At the GW (G0W0@PBE) level, 1T-HfS2 (#164) (biaxially strained by -3% in the (0001) plane, cell otherwise fixed) shows a theoretical lowest direct band-gap energy E_dir of 2.437 eV.

At the GGA-PBEsol level, K2PbCuBr6 (#225) shows a V/N of 31.4 Å3/atom.

At the GGA-PBE level, AgScS2 (R3m) shows a V/N of 21.1 Å3/atom.

At the GGA-PBE level, Pd3In3Sn2 (#160) (at p = 4 GPa) shows a lattice constant a of 4.497 Å, a cell length c of 29.16 Å, a density of 8.792 g/cc, a nearest-neighbor distance averaged over all atoms of 2.775 Å, a shortest In nearest-neighbour distance of 2.715 Å and a maximum distance from In to its first-shell neighbors of 3.562 Å.

At the rigid-ion Morse (force field) level, MgNiO2 (#164) shows a B_0 of 180 GPa.

At the GGA-PBEsol level, ordered Ga2.5Al2.5C3As (#156) shows a lattice constant a of 3.488 Å, a cell length c of 24.16 Å, a density of 4.601 g/cc, a nearest-neighbor distance averaged over all atoms of 2.076 Å, a shortest Ga nearest-neighbour distance of 1.986 Å and a maximum distance from Ga to its first-shell neighbors of 2.401 Å.

According to r²SCAN, TeMoO6 (#123) (at p = 2.5 GPa) has a lattice constant a of 3.758 Å, a cell length c of 7.510 Å, a density of 5.003 g/cc and a nearest-neighbor distance averaged over all atoms of 1.877 Å.

At the r2SCAN+rVV10 level, FeC2N2O2 (#12) shows an average electron effective mass of 2.46 m₀.

According to r²SCAN, ordered Ga0.5Al0.5Ni (#225) has a density of electronic states g(E) within roughly 0.2 eV on either side of the Fermi level of 0.407 states/eV per atom, a mean Fermi velocity ⟨v_F⟩ of 7.420 10⁵ m/s, a polycrystalline shear modulus in the Voigt-Reuss-Hill approximation of 64.51 GPa, a Hill-averaged Young's modulus of 172.7 GPa, a c11 of 210.7 GPa and a c12 of 161.7 GPa.

At the DFT-LDA level, Sc4InAl2N7 (#160) shows a theoretical E_gap of 0.70 eV.

At the r2SCANh level, ordered Ba0.5Sr0.5TiO3 (#160) (ε_biax = -1% in the (0001) plane) shows a theoretical lowest direct band-gap energy E_dir of 3.289 eV. Experimentally, Ba0.5Sr0.5TiO3 (alloy, Pm-3m) has a smallest direct gap of 3.96 eV (film, optical transmittance).

According to RPBE, ordered YSc0.5In0.5N2 (#10) has a polycrystalline shear modulus in the Voigt-Reuss-Hill approximation of 97.21 GPa, a Hill-averaged Young's modulus of 241.0 GPa, a ν_H of 0.239, a longitudinal wave speed c_L in a polycrystal of 6.940 km s⁻¹ and a transverse sound velocity v_t of the polycrystalline aggregate of 4.062 km s⁻¹.

According to GGA-PBEsol, Zr2AlN (#194) has a V/N of 16.1 Å3/atom.

At the PET-OMAD-S+D3(BJ) (machine-learned potential) level, Hf2Zr2SnS10 (#164) (biaxially strained by +1.5% in the (0001) plane, cell otherwise fixed) shows a ΔE vs. the undeformed cell of 4.786 meV/atom and an average of the two in-plane principal stresses (tension taken as positive) of 2.435 GPa.

According to r2SCAN+rVV10, ordered Zn0.5Cd0.5Al2Se4 (#5) (remark: doubtful: it includes the strain energy of another functional's geometry) has a ΔH_f of -0.96 eV atom⁻¹.

At the rev-vdW-DF2 level, NbW2MoSe8 (#25) (uniaxial strain ε = +2% along [001]) shows a ΔE vs. the undeformed cell of 4.058 meV/atom and a σ_uniaxial (tensile > 0) of 3.083 GPa.